1. TaCoRuIr (Pmmm): DFT (r2SCAN) sizes of spin moments (with spin-orbit coupling, Co) 1.33 μB
2. CoMg2Si2 (C2/m): DFT (r2SCAN) interband ε2 (0.5 eV) 47, interband ε2 (0.75 eV) 37, interband ε2 (1 eV) 31, interband ε2 (1.25 eV) 19, interband ε2 (1.5 eV) 19, interband ε2 (2 eV) 16
3. Sr4P2O (Cmce): r2SCAN+rVV10 distance to the next valence band 0.00 eV
4. MoYO4 (C2/c): r2SCAN+U shifted to the HSE06 gap refractive index at 589 nm (nearly perpendicular to the bc plane) 2.29, refractive index at 589 nm (at 7° from b) 2.30, refractive index at 589 nm (at 4° from c) 2.46
5. CrGdO4 (I4_122): r2SCAN+U magnetisation 1.14 T [experiment: CrGdO4 (I41/amd): saturation moment per atom 1.312 μB (powder, 4 K, SQUID magnetometry at 9 T)]
6. Zn3Cu (Cmcm): DFT (r2SCAN) volume 13.2 Å³ per atom
7. MoW3Se6S2 (P3m1): r2SCAN+rVV10 electron density of states mass 0.95 m_e, effective density of conduction states at 300 K 2.3e+19 per cm³, distance to the next conduction band 0.61 eV, hole mass 1.0 m_e, hole density of states mass 0.88 m_e, effective density of valence states at 300 K 2.1e+19 per cm³
8. Ni12Mn3Ge (P4/mmm): DFT (r2SCAN) mean Bader basin volume (Mn) 10.1 Å³, mean Bader basin volume (Ni) 11.3 Å³, mean Bader basin volume (Ge) 12.4 Å³